Simulation summary

LDA run on chalcopyrite Ga0.5Al0.5As (remark: doubtful: it includes the strain energy of another functional's geometry) finished: formation energy = -0.39 eV per atom
r²SCAN run on InCu2Sn in P-6m2 finished: formation energy = 0.00 eV per atom
PET-MAD-S 1.6 (machine-learned potential) run on HfTaNb2N4 in P-6m2 finished: formation energy = -1.48 eV per atom
MACE-MPA-0 (machine-learned potential) run on CdPbO3 in No. 167 finished: formation energy = -0.91 eV per atom
r²SCAN run on RbTlO2 in No. 166 (remark: doubtful: it includes the strain energy of another functional's geometry) finished: formation energy = -1.13 eV per atom
GGA-PBEsol run on InAlAsSb in P3m1 finished: formation energy = -0.17 eV per atom
PET-MAD-S 1.6 (machine-learned potential) run on AuPdIn in No. 216 finished: formation energy = -0.16 eV per atom
r²SCAN run on GeSiO4 in I-4 finished: formation energy = -2.40 eV per atom
GGA-PBEsol run on trichromium silicide in No. 223 finished: formation energy = -0.40 eV per atom; vs measured: formation enthalpy = -138.1 kJ/mol
rSCAN run on wurtzite Si0.5Ge0.5 in No. 186 finished: formation energy = 0.04 eV per atom
r²SCAN run on W2AgPt in No. 25 finished: formation energy = 0.27 eV per atom
MS2 run on M'-YTaO4 in P2/c (remark: doubtful: it includes the strain energy of another functional's geometry) finished: formation energy = -3.32 eV per atom; vs measured: formation enthalpy = -2067 kJ/mol (M' monoclinic, powder, 298 K, oxide melt solution calorimetry with literature oxide enthalpies)
r²SCAN run on strontium disilicide in No. 164 finished: formation energy = -0.42 eV per atom; vs measured: SrSi2 (I41/amd): formation enthalpy = -120.9 kJ/mol (298 K, Knudsen effusion mass spectrometry and weight loss)
GGA-PBEsol run on L21 YPd2Sn finished: formation energy = -0.90 eV per atom
PET-OMat-S (machine-learned potential) run on HfTi2N3 in I4/mmm finished: formation energy = -1.78 eV per atom
GGA-PBEsol run on NbRh in No. 194 finished: formation energy = -0.03 eV per atom
GGA-PBEsol run on Li5Zn2 in No. 166 finished: formation energy = -0.09 eV per atom
GGA-PBEsol run on MgHgS2 in P-4m2 finished: formation energy = -0.79 eV per atom
GGA-PBEsol run on HfTaC2 in No. 129 finished: formation energy = -0.85 eV per atom
GGA-PBE run on ordered Mg0.5Zn0.5O in No. 8 finished: formation energy = -2.03 eV per atom
GGA-PBE run on Al3PSb2 in Imm2 finished: formation energy = -0.29 eV per atom
PET-OMat-S (machine-learned potential) run on YScAl2N4 in No. 99 finished: formation energy = -1.37 eV per atom
SCAN run on wurtzite lithium iodide finished: formation energy = -1.50 eV per atom; vs measured: LiI (Fm-3m): formation enthalpy = -271 kJ/mol (298 K)
LAK run on YAuPb in No. 216 (remark: doubtful: it includes the strain energy of another functional's geometry) finished: formation energy = -0.65 eV per atom
PET-MAD-S 1.6 (machine-learned potential) run on GaBP2 in No. 115 finished: formation energy = -0.29 eV per atom
r²SCAN run on L12-ordered Pt3Cu finished: formation energy = -0.14 eV per atom
PET-OMAD-S (machine-learned potential) run on SnP3 in R-3m finished: formation energy = -0.06 eV per atom
MACE-MPA-0 (machine-learned potential) run on AgCuIn2 in Pmm2 finished: formation energy = 0.10 eV per atom
GGA-PBEsol run on wurtzite cuprous iodide in No. 186 finished: formation energy = -0.29 eV per atom; vs measured: CuI (marshite, F-43m): formation enthalpy = -67.8 kJ/mol, or -0.351 eV/atom (298 K)
r²SCAN run on TiTaC2 in No. 123 finished: formation energy = -0.96 eV per atom
MACE-MPA-0 (machine-learned potential) run on TaTiRu2 in No. 123 finished: formation energy = -0.56 eV per atom
PET-MAD-S 1.6 (machine-learned potential) run on PtCu2Al in No. 164 finished: formation energy = -0.15 eV per atom